Task: estimate the EAM (force field) result for PtFe (space group R3̄m, #166).
Answer: bulk modulus 205 GPa
In experiments on PtFe (P4/mmm), the bulk modulus is 208.1 GPa (293 K, electromagnetic acoustic resonance).

Task: estimate the PBEsol result for TaPd₃Si₅ (space group Imm2, #44).
Answer: ΔH_f -0.23 eV per atom

Task: estimate the DD-r²SCANH result for Al₂PbZrO₆ (space group R3, #146) (R3 configuration, 100% heteroatomic pairs).
Answer: calculated E_g 4.89 eV

Task: estimate the HSE06 result for W₂Sn₃S₂Se₈ (space group P3m1, #156) (remark: doubtful: it includes the strain energy of another functional's geometry).
Answer: ΔH_f -0.26 eV per atom

Task: estimate the vdW-DF3-opt2 result for La2NiZnO6 (space group C2/m).
Answer: calculated direct band gap 0.919 eV

Task: estimate the TASK result for TiSnPtS₆ (space group R3, #146) (+1% isotropic strain within the (0001) plane).
Answer: direction-averaged hole mass m_h (harmonic mean) 1.164 m_e

Task: estimate the LDA result for Mg₂MnCl₆ (space group C2/m, #12) (FM spin arrangement) (remark: doubtful).
Answer: electron effective mass 2.46 m_e

Q: What does LDA give for a sheet of WMoO6 (+0.8% biaxial strain in its plane)?
A: The calculated direct band gap is 2.370 eV.

Task: estimate the DD-PBE0 result for Na₂MnSnSe₄ (space group I4̄, #82).
Answer: largest local magnetic moment (spin contribution) 4.320 Bohr magnetons and median photon energy hν for optical transitions 5.572 eV

Q: What does HSE06+D3 give for Nb₂Re₂S₇Te (space group Pm, #6) (+1.5% [010] uniaxial strain)?
A: The calculated direct band gap is 1.557 eV, the ΔE vs. the undeformed cell is 3.071 meV per atom and the tension-positive uniaxial stress is 2.967 GPa.

Q: What does PBEsol give for Ba₂AlO₄ (space group I4/mmm, #139)?
A: The atomic volume is 14.3 Å3/atom.

Task: estimate the r²SCAN+rVV10 result for V₇Ir (space group I4/mmm, #139).
Answer: mean density of states in a window of roughly ±0.2 eV centred on E_F 0.871 states/eV per atom

Q: What does MS2 give for Sr₂HfH₈ (space group C2/m, #12)?
A: The mean density of states in a window of roughly ±0.4 eV centred on E_F is 0.097 states/eV per atom.

Task: estimate the optB86b-vdW result for Sr₂Cr₂O₅ (space group Pmmm, #47) (FM spin arrangement) (remark: doubtful).
Answer: total magnetic moment per atom 0.54 μB/atom

Task: estimate the HSE12s result for Nb₂Ir₂GaBi (space group I4̄2d, #122) (using the Nb₂Co₂GaBi cell parameters).
Answer: bulk modulus 358 GPa

Task: estimate the PBEsol result for TiIr₂B₄ (space group Immm, #71).
Answer: a-axis lattice constant 3.157 Å, cell length b 3.282 Å, unit-cell edge length c 12.66 Å, volumetric mass density 12.04 g/cc and average nearest-neighbour interatomic distance 2.001 Å